Calculations on Cu2Sn (Fm-3m) with r2SCAN yield a volume per atom of 17.9 Å^3/atom.

With r2SCAN+SOC, we obtain for Zr₄Cu (I4/mmm) a volume per atom of 20.8 Å^3/atom.

Calculations on In₄GaN₂Sb₃ (R3m) with PET-OMat-S (machine-learned potential) yield a volume per atom of 26.0 Å^3/atom.

With PET-OMat-S (machine-learned potential), we obtain for ordered Mn₂FeGe₀.₅Si₀.₅ (P-4m2) (at 4 GPa) a volume per atom of 11.1 Å^3/atom.

Calculations on Ag₂AlBSe₄ (I-4) with PET-OMAD-S (machine-learned potential) yield a volume per atom of 21.3 Å^3/atom.

With r2SCAN, we obtain for Ge₂SiC (Pmm2) (-1.5% biaxial strain in the (001) plane) (remark: doubtful: the k-mesh, or the interpolation on it, may be too coarse) a volume per atom of 15.6 Å^3/atom.

Calculations on BaTeF₆ (C2/m) with PBEsol yield a volume per atom of 25.0 Å^3/atom. When BaTeF6 (Fdd2) is measured, the volume is 16.11 Å³/atom (diffraction).

With PET-OMAD-S (machine-learned potential), we obtain for Nb2V3Al (R-3m) (-2.4% biaxial strain in the (11-20) plane) a volume per atom of 14.6 Å^3/atom.

With HSE06, we obtain for Ba3MoO6 (C2/m) (+0.75% biaxial strain in the (001) plane) a volume per atom of 16.8 Å^3/atom.

Calculations on MgZn3Se3Te (Amm2) (-3% biaxial strain in the (001) plane) with LDA yield a volume per atom of 23.6 Å^3/atom.

With HSE06+D3(BJ), we obtain for AgBrCl (P21/m) (+1% uniaxial strain along [010]) a volume per atom of 25.0 Å^3/atom.

Calculations on Ta2Ru (P4/mmm) with r2SCAN yield a volume per atom of 16.5 Å^3/atom.

With PET-OMat-S (machine-learned potential), we obtain for Sc₂ZnO₄ (R3m) (at 8 GPa) a volume per atom of 12.0 Å^3/atom.

Calculations on Pb₂GeSeTe₂ (Imm2) with PET-OMat-S (machine-learned potential) yield a volume per atom of 31.6 Å^3/atom.

Calculations on 2H-YCuO₂ (-0.5% biaxial strain in the (0001) plane) with MACE-MPA-0 (machine-learned potential) yield a volume per atom of 15.8 Å^3/atom.

Calculations on ordered Sn₀.₂₅Si₀.₃₇₅Ge₀.₃₇₅ (Pm) with LDA yield a volume per atom of 23.5 Å^3/atom.

With BLYP, we obtain for InPbI2Br (Cm) a volume per atom of 47.3 Å^3/atom.

Calculations on Ca₂Pd₃Sn₂ (R3m) with HSE06 yield a volume per atom of 21.5 Å^3/atom.

With r2SCAN, we obtain for Ca₂AsF (Pmmn) a volume per atom of 22.3 Å^3/atom.

Calculations on RhAu₂Zn₄ (I4/mmm) with PBEsol yield a volume per atom of 15.8 Å^3/atom.

Calculations on MnP-type vanadium monosulfide with r2SCAN yield a volume per atom of 13.5 Å^3/atom. Experimentally, it has a volume of 14.11 Å³/atom (diffraction).

Calculations on MgCdPbSiPAs3 (P1) with r2SCAN yield a volume per atom of 25.8 Å^3/atom.

Calculations on BaPb₃F₈ (Pm-3m) with r2SCAN yield a volume per atom of 17.9 Å^3/atom.

Calculations on ZnSiN2 (R-3m) (+1.5% uniaxial strain along [0001]) with PET-OMat-S (machine-learned potential) yield a volume per atom of 8.9 Å^3/atom.